DFT results

HSE gives NaCaSb (space group F-43m) a theoretical band gap of 2.2 eV.
r²SCAN gives K2Pd3Te4 (space group Fmmm) a theoretical band gap of 0.4 eV.
r²SCAN+rVV10 gives YCuMnGe₂ (space group #119) ([110] axis strained by +1.5%, remaining dimensions unchanged) a theoretical band gap of 0.0 eV.
PET-OMat-S (machine-learned potential) predicts that Fe₆MnPdB₄ (space group #38) has a volume of 10 Å³/atom.
rMS-RPBEl gives PdGe (space group #198) a volume of 16 Å³/atom. Experimentally, PdGe (Pnma) has a volume of 15.75 Å³/atom (diffraction).
HSE gives LiTiRuBi (space group #216) (in the unit cell of LiTiRuSb) a theoretical band gap of 1.6 eV.
LDA gives K2WO2F4 (space group C2/m) (remark: doubtful: it includes the strain energy of another functional's geometry) an energy of formation of -2.8 eV/atom.
LDA predicts that K₃NbO₄ (space group #44) has a hole mass (harmonic mean over directions) of 2.898 m_e.
r²SCAN+D3(BJ) gives BiSb₃Se₄Te₂ (space group #6) a hole mass (harmonic mean over directions) of 0.320 m_e.
HSE predicts that Al₃NAs₂ (space group #156) has a volume of 18 Å³/atom.
AM05 predicts that MoAu₅ (space group #65) (remark: not the ground state; doubtful: it includes the strain energy of another functional's geometry) has an energy of formation of 0.3 eV/atom.
GGA-PBEsol predicts that Sc₄La₃BiO₁₂ (space group #1) (under biaxial strain of -1% in the (001) plane) has a lowest optical phonon at the zone centre (negative if imaginary) of 24.06 cm⁻¹, a mean electronic relative permittivity of 5.402 and a long-wavelength refractive index (mean over directions) of 2.324.
r²SCAN+SOC gives CaLa₂AuAl₃Ge₂ (space group #38) a volume of 23 Å³/atom.
r²SCAN predicts that In₄AlAs₃Sb₂ (space group #160) (ε_biax = +1.5% in the (0001) plane, all other strains zero) (remark: without LO-TO splitting) has a top optical phonon of 311 cm-1.
r²SCAN-L predicts that PbTiO₃ (space group #11) (under biaxial strain of +1.5% in the (100) plane) has an energy relative to the unstrained cell of 1.327 meV/atom and a mean in-plane stress, positive in tension of 1.302 GPa.
r²SCAN gives Al₂InP₃ (space group #182) (remark: without LO-TO splitting) a top optical phonon of 348 cm-1.